DFT results

crystal	symmetry	system	theory	remark	average volume per atom [Å³/atom]	experiment
GaAl3P2As2	Pmm2	at 1.5 GPa	PET-MAD-S 1.6 (machine-learned potential)	-	21.2	-
Ga1 In2 Se2 Te1	P3m1	uniaxially strained by +1.6% along [11-20]	rVV10	-	31.2	-
Mg2 Os2 P1	P4/mbm	-	r2SCAN+SOC	-	16.1	-
B8 Lu3 Sc1	P6/mmm	-	MACE-MPA-0 (machine-learned potential)	-	10.8	-
Rh3 Ru1	I4/mmm	-	GGA-PBEsol	-	13.5	-
velikite (Cu2HgSnS4)	-	uniaxially strained by -2.4% along [100]	optPBE-vdW	-	22.3	-
ordered Hg0.75Zn0.25S0.5Te0.5	Pmm2	-	GGA-PBEsol	-	28.0	-
ordered Cs1.5Rb0.5NiO2	Amm2	-	r²SCAN	-	25.4	-
ordered MgS0.4Te0.6	I-4m2	-	GGA-PBEsol	-	28.4	-
GaAl3N4	P-4m2	-	PET-OMat-S (machine-learned potential)	-	10.9	-
Be1 Mg1 S4 Zn2	P-42m	-1.5% (100) biaxial strain	AM05	-	18.4	-
PdSnSb2	Cmmm	-	r²SCAN	-	24.6	-
Rh7 V1	Fm-3m	-	HSE	-	13.4	-
Ru1 Sn2	I4/mcm	+2% (110) biaxial strain	GGA-PBEsol	-	19.7	unstrained Ru1 Sn2 (I4/mcm): volume = 19.37 Å³/atom (diffraction)
Cd1 Se6 Zn5	R3m	-	r²SCAN	-	23.7	-
Co7 Ge1	Fm-3m	-	DFT-LDA	doubtful	10.0	-